Simulation summary

With r2SCAN+U, we obtain for Sr2CuAs2O8 (space group #12) a calculated band gap of 2.25 eV.

Calculations on the (0001) surface of MgMoN2 (space group P63/mmc) with r²SCAN (remark: may be polar) yield a surface energy of 3.79 J/m².

With r²SCAN, we obtain for HgIn2O4 (space group #227) a shear modulus of 41 GPa and a Young's modulus of 112 GPa.

Calculations on Mg2Ga2Se2S3 (space group P-3m1) with r2SCAN+rVV10 yield a volume of 21.3 Å³ per atom.

Calculations on Ta12WO33 (space group #5) with r2SCAN+rVV10 yield an energy of formation of -3.05 eV per atom.

With PBEsol, from the optical spectrum, we obtain for full-Heusler Ni2HfSn (space group Fm-3m) (wavelength: 555, thickness: 200) a plasma energy of the free electrons of 4.11 eV.

Calculations on ZnInGeAs3 (space group #8) with r²SCAN yield a volume of 24.5 Å³ per atom.

With DD-RSH-CAM with spin-orbit coupling, we obtain for pyrite-type ZnSe2 a calculated band gap of 1.80 eV.

Calculations on a (101) slab of Zr2Pd3P3 (space group #62) with r²SCAN yield a surface energy of 1.37 J/m².

Calculations on Cd3ZnTe4 (space group I-42m) with r2SCAN+rVV10 yield a shear modulus of 16 GPa and a Young's modulus of 42 GPa.

With HSE06, we obtain for Rb2LiNbS4 (space group #70) a calculated least direct gap of 3.28 eV.

With r²SCAN, we obtain for CdAl5O8 (space group #216) a net moment of 0.00 μB per atom.

With r²SCAN, we obtain for pyrite-type PtSb2 (space group #205) a bulk modulus of 117 GPa.

With r²SCAN, we obtain for a (111) slab of D022 VNi3 (spin-unpolarized) a work function of 4.61 eV.

Calculations on Cu2CdSiTeS3 (space group Pmn21) with r²SCAN yield an electronic permittivity by r2SCAN of 7.78.

Calculations on Pb5Zr2Ti3O15 (space group #25) (gap: own, wavelength: 633, pitch: 285, height: 316) with r2SCAN, with independent particles yield a film's refractive index n at 633 nm of 2.56 and a film's extinction coefficient k at 633 nm of 0.00.

With r2SCAN+U, we obtain for CaCu3O4 (space group #223) a free path beyond which half of the heat is carried at 300 K by the Boltzmann equation in r2SCAN+U of 57.9 nm and a share of the heat-carrying phonons' scattering that is by four-phonon collisions at 300 K by the Boltzmann equation in r2SCAN+U of 4.0 %.

Calculations on Sr3Ti5O12 (space group #230) with harmonic phonons (r2SCAN+U, with PBEsol+U's Born charges) yield a lowest optical phonon at Γ (negative if imaginary) by r2SCAN+U of 89 cm⁻¹, a mean phonon frequency by r2SCAN+U of 350.7 cm⁻¹, a zero-point energy by r2SCAN+U of 65.2 meV per atom and a highest phonon by r2SCAN+U of 818 cm⁻¹.

Calculations on Y6MnBi2 (space group #189) with r²SCAN yield an energy of formation of -0.58 eV per atom.

Calculations on RaB6 (space group #221) with r²SCAN yield an energy of formation of -0.41 eV per atom.

With r2SCAN+rVV10, we obtain for a (11-26) slab of Pb2SeS (space group #166) a surface energy of 0.47 J/m².

Measurements on Ag2CdSiS4 (Pmn21) find a band gap of 2.56 eV (powder, diffuse reflectance). Calculations on Ag2CdSiS4 (space group #7) with HSE06 yield a calculated band gap of 2.57 eV.

With r2SCAN, from the Fermi surface, we obtain for NaSr2Au4 (space group P-1) a mean plasma frequency of 3.24 eV.

Calculations on wurtzite-derived Mg2SbN3 (space group Cmc21) with HSE06 yield a calculated least direct gap of 2.73 eV.

Calculations on K3Se2S (space group #189) with r²SCAN yield an electron mass in the lightest direction of 0.15 mₑ, an electron mass in the heaviest direction of 2.82 mₑ, an electrons' distance to the next band at their edge of 0.32 eV, an electrons' least distance to the next band, among the states near their edge of 0.18 eV, a distance from the electrons' edge to the other spin's of 0.00 eV and a hole mass in the lightest direction of 1.01 mₑ.

Calculations on Lu2(CN2)3 (space group #155) with r2SCAN+rVV10 yield an energy of formation of -0.89 eV per atom.

Calculations on Pb2HfZrO6 (space group #8) with r²SCAN yield an energy of formation of -2.74 eV per atom.

Calculations on K4OsO6 (space group #167) with r²SCAN yield an energy of formation of -1.57 eV per atom.

With G0W0 with the Bethe-Salpeter equation (from r2SCAN), we obtain for cubic KTaO3 an energy of the lowest direct exciton by G0W0 and the Bethe-Salpeter equation of 4.36 eV.

With r2SCAN+rVV10, we obtain for CuNb2Te4 (space group #6) a mean ε2 of the transitions between bands from 800 to 2500 nm of 17.0, a mean absorption of a small sphere in water from 700 to 1350 nm of 6.7 μm² per μm³ and a mean absorption of a small sphere in water from 400 to 700 nm of 9.9 μm² per μm³.

With r²SCAN, we obtain for the (100) surface of PmN (space group Fm-3m) a surface energy of 0.92 J/m².

With r2SCAN+rVV10, we obtain for Mg5SbI4 (space group I4/m) a volume of 29.9 Å³ per atom.